First-principles data

C₁₈H₁₀Cl₂N₂O₄ in P2₁/c, monoclinic (under an applied pressure of 1.5 GPa) was studied in r2SCAN+D3(BJ), where its lowest zone-center optical phonon frequency (negative if imaginary) equals 47.80 cm-1.
Within PET-MAD-S 1.6 (machine-learned potential), VHf₂C₂N in Imm2, orthorhombic is found to have a mean atomic volume of 11 A^3/atom.
Within SevenNet-0 (machine-learned potential), CoAgRu5 in R3m is found to have a formation energy from the elements of 0.3 eV atom⁻¹.
Al₂STe₂ in Imm2, orthorhombic was studied in HSEsol, where its average electron effective mass equals 0.36 m0.
MgK₄AsP in R3m, rhombohedral was studied in DFT (PBEsol), where its average electron effective mass equals 0.20 m0.
Within DFT-LDA, RuNi₂Ga intermetallic in P4/mmm, tetragonal is found to have a density of electronic states g(E) within roughly 0.2 eV on either side of the Fermi level of 1.242 states/eV per atom, a ⟨vF⟩ of 2.542 10⁵ m/s and a largest atomic spin magnetic moment of 0.000 μ_B.
Within optB88-vdW, V₃Ta₂Al intermetallic in P4/mmm, tetragonal (with the lattice vectors of V₃W₂Al) is found to have a calculated energy band gap of 0.0 eV.
Within HSE06 hybrid DFT, a 2D form of InSiTe₃ is found to have an ionization potential (IP) of 5.7 eV.
Within HSE12s, FeIr₂Zn intermetallic in R3̄m, rhombohedral (up-up-down-down magnetic structure) is found to have a calculated energy band gap of 0.0 eV.
Within PBEsol+DMFT, lutetium copper oxide (LuCu₂O₄) in I4₁/a, tetragonal (-2% axial strain in the [001] direction) is found to have a calculated energy band gap of 0.0 eV.
Within DFT (PBEsol), lanthanum indium selenide (LaInSe₂) in Pm, monoclinic is found to have a crystallographic density Dx of 6.711 g cm⁻³, a ⟨dNN⟩ of 2.843 Å, a unit-cell parameter a of 4.115 Å, a cell length b of 4.412 Å, a lattice constant c of 5.975 Å and a β (conventional cell) of 110.1 deg.
ordered SrS₀.₂₅Se₀.₇₅ in Cmmm, orthorhombic was studied in DFT (PBEsol), where its mean atomic volume equals 29 A^3/atom.
Within DFT-LDA, Ni₂CuZn intermetallic in Fm3̄m, cubic is found to have a mean atomic volume of 11 A^3/atom.
IrPt₂AgAl₄ intermetallic in Pmmm, orthorhombic was studied in DFT (PBEsol), where its density of electronic states g(E) within roughly 0.2 eV on either side of the Fermi level equals 0.367 states/eV per atom.
Within vdW-DF-cx, W₂CoCuAl₄ intermetallic in R3̄m, rhombohedral is found to have a calculated energy band gap of 0.0 eV.
Measurements on unstrained GeS2 (I-42d) find a volume of 22.88 Å³/atom (diffraction). germanium disulphide in P4₂/nmc, tetragonal (+3% axial strain in the [001] direction) was studied in r2SCAN+D3(BJ), where its mean atomic volume equals 23 A^3/atom.